* BaGeN2 (Pbca): r2SCAN volume per atom 15.8 Å³ per atom
* Lu$_{15}$ScZr$_{16}$O$_{56}$ (C2): r2SCAN volume per atom 15.7 Å³ per atom
* NbNi47Ge16 (I4/mmm): r2SCAN volume per atom 11.2 Å³ per atom
* SrPrScO$_{4}$ (P2$_{1}$2$_{1}$2$_{1}$): HSE06 volume per atom 14.8 Å³ per atom
* epsilon1-Cu$_{3}$Ge (Pmmn): r2SCAN+rVV10 volume per atom 12.2 Å³ per atom
* SrGaGeH (P3m1): r2SCAN volume per atom 19.2 Å³ per atom
* Ra$_{3}$Er$_{2}$O$_{5}$Cl$_{2}$ (I4/mmm): r2SCAN volume per atom 20.8 Å³ per atom
* Rb2CrO4 (Pnma): r2SCAN+rVV10 volume per atom 17.9 Å³ per atom [measured: volume = 18.61 Å³/atom (diffraction)]
* Bi6Ti3WO18 (P1): r2SCAN volume per atom 13.1 Å³ per atom
* Ba$_{2}$Zn$_{6}$Si$_{3}$ (P$\bar{6}$2m): r2SCAN volume per atom 20.8 Å³ per atom
* Ba$_{3}$WN$_{4}$ (Pbca): HSE06 volume per atom 21.7 Å³ per atom
* Co8Ni23Pd (P4/mmm): r2SCAN volume per atom 10.8 Å³ per atom
* MnNi$_{4}$Al$_{3}$ (Im$\bar{3}$m): r2SCAN volume per atom 11.8 Å³ per atom
* Sr$_{3}$Al$_{2}$P$_{4}$ (C2/c): r2SCAN volume per atom 24.9 Å³ per atom
* Tb2AgZn (P4/mmm): r2SCAN+rVV10 volume per atom 22.7 Å³ per atom
* GeF$_{2}$ (P2$_{1}$2$_{1}$2$_{1}$), spin-unpolarized: r2SCAN volume per atom 16.3 Å³ per atom [measured: GeF2 (P212121): volume = 16.73 Å³/atom (diffraction)]
* Ba$_{3}$Ti$_{3}$O$_{8}$ (C2/m): HSE06 volume per atom 14.0 Å³ per atom
* TlDyTe$_{4}$ (P4/nbm): r2SCAN+rVV10 volume per atom 32.7 Å³ per atom
* Mg$_{8}$Hg$_{3}$CdSe$_{12}$ (P1): HSEsol volume per atom 26.6 Å³ per atom
* SrMg$_{2}$Ga$_{2}$N$_{4}$ (Cm): r2SCAN volume per atom 12.8 Å³ per atom
* YHf$_{3}$Ir$_{2}$ (Pmc2$_{1}$): r2SCAN volume per atom 20.9 Å³ per atom
* Ga24TiSi5O48 (P2/m): r2SCANh volume per atom 10.5 Å³ per atom
* MgHf$_{16}$Zr$_{16}$N$_{32}$ (R3m), spin-unpolarized: r2SCAN volume per atom 12.0 Å³ per atom
* GaSiTe (P$\bar{3}$m1): r2SCAN volume per atom 29.5 Å³ per atom
* YAuO$_{2}$ (P6$_{3}$/mmc): HSE06 volume per atom 16.5 Å³ per atom
* Mg$_{30}$CdZnO$_{32}$ (P4/mmm): r2SCAN volume per atom 9.4 Å³ per atom
* Ca$_{5}$Sb$_{2}$Te$_{2}$ (R$\bar{3}$m): HSE06 volume per atom 33.8 Å³ per atom
* Tb(SeO$_{3}$)Br (Pnma): r2SCAN+rVV10 volume per atom 19.1 Å³ per atom
* Fe$_{2}$WO$_{6}$ (P4$_{2}$/mnm): r2SCAN+U+rVV10 volume per atom 10.7 Å³ per atom [measured: Fe2WO6 (Pbcn): volume = 10.59 Å³/atom (diffraction)]
* Ti$_{6}$In$_{2}$O (C2/m): r2SCAN volume per atom 16.3 Å³ per atom
* ZrNiGe$_{2}$ (Cmcm): r2SCAN volume per atom 16.0 Å³ per atom
* LaMg2Ni (Cmcm): r2SCAN volume per atom 22.3 Å³ per atom [measured: volume = 22.75 Å³/atom (diffraction)]